Simulation summary

Q: What does r2SCAN+rVV10 give for C$_3$Ta$_2$Ti$_2$ [R3m, no. 160]?
A: The computed VBM–CBM gap is 0.00 eV.

Task: estimate the HSE06 hybrid DFT result for Au$_2$Cu$_2$O$_4$PbSn [C2, no. 5].
Answer: computed VBM–CBM gap 1.52 eV

Q: What does LDA (VWN) give for ScAlF6 [R-3]?
A: The computed VBM–CBM gap is 6.57 eV.

Q: What does DFT-LDA give for GeSi$_2$W$_6$ [P$\bar{6}$2m, no. 189]?
A: The computed VBM–CBM gap is 0.00 eV.

Task: estimate the r2SCAN meta-GGA result for HgPbSeTe [P$\bar{6}$m2, no. 187].
Answer: computed VBM–CBM gap 0.00 eV

Task: estimate the r2SCAN+rVV10 result for YFBr2 [Immm].
Answer: computed VBM–CBM gap 3.98 eV

Task: estimate the PBEsol+DMFT result for BaCo2F6 [P-31m] (+2.4% uniaxial strain along [11-20]).
Answer: computed VBM–CBM gap 5.60 eV

Task: estimate the WC result for Al$_2$GaP$_2$Sb [I$\bar{4}$m2, no. 119] (-2.4% uniaxial strain along [001]).
Answer: computed VBM–CBM gap 0.86 eV

Task: estimate the HISS+SOC result for C$_5$Ge$_3$ [P1, no. 1] (remark: doubtful).
Answer: computed VBM–CBM gap 1.04 eV

Task: estimate the HSE06 hybrid DFT result for CGe$_3$Pb$_2$ [Imm2, no. 44].
Answer: computed VBM–CBM gap 0.00 eV

Q: What does HSE06 hybrid DFT give for niobium(II) oxide [Pm$\bar{3}$m, no. 221] (at 2.5 GPa)?
A: The computed VBM–CBM gap is 0.00 eV.
Measurements on NbO (Pm-3m) at ambient pressure find a band gap of 0 eV (a metal, no gap).

Task: estimate the HISS result for Ba$_2$Cd$_3$Ge$_4$Mg [C222, no. 21].
Answer: computed VBM–CBM gap 0.00 eV

Q: What does GFN1-xTB (tight binding) give for As$_6$B$_7$N [R3, no. 146]?
A: The computed VBM–CBM gap is 1.56 eV.

Q: What does DFT (PBEsol) give for SrCu3S2O2 [Amm2]?
A: The computed VBM–CBM gap is 0.00 eV.

Task: estimate the HSE06 hybrid DFT result for Al$_3$Bi$_3$Cd$_3$S$_2$Se [Cm, no. 8] (on the lattice of Cd3Ga3Bi3SeS2).
Answer: computed VBM–CBM gap 0.19 eV

Task: estimate the HSE06 hybrid DFT result for M'-YTaO4 [P2/c].
Answer: computed VBM–CBM gap 5.76 eV
In the lab, it shows an optical gap of 5.1 eV (at an unstated temperature, from absorption and luminescence, on a powder).